PbSb (P4/mmm) / PBE / electronic DOS in a window of about ±0.2 eV centered on the Fermi energy: 0.654 states/eV per atom
In2GaAlP4 (No. 115) / PET-OMat-S+D3(BJ) (machine-learned potential) / second-order elastic constant C44: 49.04 GPa / ν_VRH: 0.288 / Vickers hardness predicted by an empirical model: 5.554 GPa / polycrystalline P-wave velocity: 5.478 km/s / polycrystalline transverse sound velocity: 2.991 km/s / θ_D^el: 350.6 K
beryllium dibromide (BeBr2) (No. 72), -2.4% uniaxial strain along [001] / PBE+D3(BJ) / cell parameter a: 5.512 angstrom / unit-cell edge length b: 10.53 angstrom / unit cell dimension c: 5.367 angstrom / calculated density: 3.601 g/cm^3 / avg. NN distance r_NN: 2.183 angstrom / smallest first-neighbour distance of beryllium: 2.183 angstrom; vs measured: BeBr2 (Ibam): a = 5.569, b = 10.405, c = 5.543 Å (diffraction, on the paper's own axes); unstrained BeBr2 (orthorhombic, Ibam): density 3.465 g/cm³ (298 K)
cubic LaAlO3 (Pm-3m), +1.6% biaxial strain in the (001) plane / HSE06@PBE / computed electronic band gap: 4.9 eV; vs measured: unstrained LaAlO3 (perovskite, R-3c): band gap 5.6 eV
TiSnS4 (No. 156), -0.75% uniaxial strain along [11-20] / PBE+D3(BJ) / computed E_g (direct): 0.521 eV
Ti2RuAl3 (No. 119), -1.2% biaxial strain in the (001) plane / PBE / atomic volume: 16 Å³/atom
L10 TiRh, +3.6% biaxial strain in the (001) plane, other dimensions held / SevenNet-0 (machine-learned potential) / strain energy per atom: 38.63 meV/atom / average in-plane normal stress (+ tensile, − compressive): 10.95 GPa
ordered Ge1.5Si1.5N4 (No. 146), -3% biaxial strain in the (0001) plane / PBEsol / cell parameter a: 9.091 angstrom / unit cell dimension c: 5.848 angstrom / calculated density: 4.930 g/cm^3 / avg. NN distance r_NN: 1.741 angstrom / smallest first-neighbour distance of nitrogen: 1.717 angstrom / longest N bond length in the first coordination shell: 1.838 angstrom
ytterbium (Yb) (No. 194) / LDA / atomic volume: 34 Å³/atom; vs measured: Yb (Fm-3m): volume 41.28 Å³/atom (diffraction)
lanthanum scandium oxide (LaScO3) (No. 156) / MACE-MPA-0+D3(BJ) (machine-learned potential) (remark: without LO-TO splitting) / highest phonon wavenumber at q = 0 (without LO–TO splitting): 566 cm-1
InGa5N6 (No. 156), +1.5% biaxial strain in the (0001) plane / PBEsol / electron band mass: 0.12 m_e
Hf2ZrSnO8 (No. 1), +1.6% uniaxial strain along [001] / LDA / computed E_g (direct): 3.457 eV
SnMgO2 (No. 99) / r2SCAN+D3(BJ) / electron band mass: 0.50 m_e
LuNi5Sn (No. 62) / PBE / net magnetization: 0.0 Bohr magnetons per atom
gallium monotelluride (GaTe), two-dimensional (2D) nanosheet / r2SCAN / CBM depth below vacuum: 3.7 eV
ordered Mo0.5W0.5Se2 (No. 187) / MS2 / computed electronic band gap: 0.9 eV; vs measured: Mo0.5W0.5Se2 (monolayer, P63/mmc): optical gap 1.57 eV (monolayer, 300 K, photoluminescence)
Bi3SbPO4Cl (No. 8), +2.4% biaxial strain in the (001) plane / PBE / longest Bi bond length in the first coordination shell: 2.370 angstrom / ε_⊥ (normal to the (001) plane): -1.513 %
ordered Ta0.5Nb0.5Co2 (No. 187), +2.4% biaxial strain in the (0001) plane / PBEsol / electronic DOS in a window of about ±0.4 eV centered on the Fermi energy: 1.390 states/eV per atom / spin polarization near E_F: -11.20 % / strain energy per atom: 16.71 meV/atom / average in-plane normal stress (+ tensile, − compressive): 9.823 GPa
Au4Li (No. 166), -1% biaxial strain in the (0001) plane / SevenNet-l3i5 (machine-learned potential) / atomic volume: 17 Å³/atom
HgBe2SeTe2 (No. 44) / PET-MAD-S 1.6+D3(BJ) (machine-learned potential) / B_0: 56 GPa
gadolinium hexaboride (GdB6) (No. 221) / r2SCAN / net magnetization: 1.0 Bohr magnetons per atom
TiSiO4 (P2), -3.6% uniaxial strain along [010], other dimensions held / r2SCAN / strain energy per atom: 7.208 meV/atom / uniaxial stress (tension positive): -3.322 GPa
ordered In0.5Al0.5N (No. 6) / PBE / computed electronic band gap: 1.7 eV; vs measured: In0.5Al0.5N (alloy, wurtzite, P63mc): optical gap 2.56 eV (film, sputtered on sapphire, degenerate n-type 10^20-10^21 cm-3, Burstein-Moss shifted)
Zn3In (No. 221) / PBEsol (remark: without LO-TO splitting) / highest phonon wavenumber at q = 0 (without LO–TO splitting): 161 cm-1
Sr6N2BiSb (No. 225) / PBEsol+D3(BJ) / atomic volume: 26 Å³/atom
lanthanum hexaboride (LaB6) (No. 221) / rSCAN / electronic DOS in a window of about ±0.2 eV centered on the Fermi energy: 0.122 states/eV per atom
Ti6FeTeS (No. 174), on the lattice of Zr6FeTeS / r2SCAN / computed electronic band gap: 0.0 eV
Mg2YCAs (No. 99) / PBEsol (remark: doubtful: it relaxed to a cell whose proportions differ from the given one's by over 8%; without LO-TO splitting) / highest phonon wavenumber at q = 0 (without LO–TO splitting): 625 cm-1
Ta3Mo5Si8 (No. 25) / PBE / atomic volume: 15 Å³/atom
HfZr2Ni3Al3 (No. 38) / PBEsol / electronic DOS in a window of about ±0.2 eV centered on the Fermi energy: 0.491 states/eV per atom
Pr4Cr3C6 (R-3m) / PBE / enthalpy of formation: 0.5 eV/atom
Ni2InBi (Pmn21), +4.5% biaxial strain in the (010) plane / PET-OMAD-S (machine-learned potential) / strain energy per atom: 18.63 meV/atom / average in-plane normal stress (+ tensile, − compressive): 3.905 GPa